DFT results

[DFT-PBEsol] Be2Sn2P3Sb (C2): E_f = -0.14 eV atom⁻¹
[DFT (r2SCAN)] TaRuFe4 (F-43m) (remark: without LO-TO splitting): ω_max(Γ) = 443 cm^-1
[DFT (r2SCAN)] Ga4Al2P3As3 (P-4m2), uniaxial strain ∥ [100]: +1.5%: cell parameter along the c axis = 16.56 Å, crystallographic density D_x = 4.146 g/cm³, mean nearest-neighbour distance = 2.400 Å, d_min(As–first shell) = 2.437 Å, maximum distance from As to its first-shell neighbors = 2.451 Å, average transverse strain = -0.342 %
[DFT-PBEsol] FrK4Br5 (Immm), uniaxial strain ∥ [010]: +2.4%: static dielectric constant ε_0 = 7.8
[hybrid DFT (HSE06)] KNaLi2S2 (P4mm): lattice parameter a = 4.138 Å, cell parameter along the c axis = 7.031 Å, crystallographic density D_x = 1.932 g/cm³, mean nearest-neighbour distance = 2.653 Å
[PET-OMAD-S (machine-learned potential)] strontium zinc oxide (R-3m), pressure: 6 GPa: atomic volume = 16.9 Å³ per atom; vs observed: SrZnO2 (Pnma) at ambient pressure: volume = 13.90 Å³/atom (diffraction)
[PBEsol+SOC] MnGa2S2Se2 (P1): maximum local spin moment = 4.245 μ_B, maximum magnitude of the site-projected orbital moment = 0.010 μ_B
[DFT (r2SCAN)] 2H delafossite silver aluminate, under +2.25% shear between [11-20] and [0001]: mean nearest-neighbour distance = 1.964 Å, d_min(Al–first shell) = 1.916 Å, maximum distance from Al to its first-shell neighbors = 1.917 Å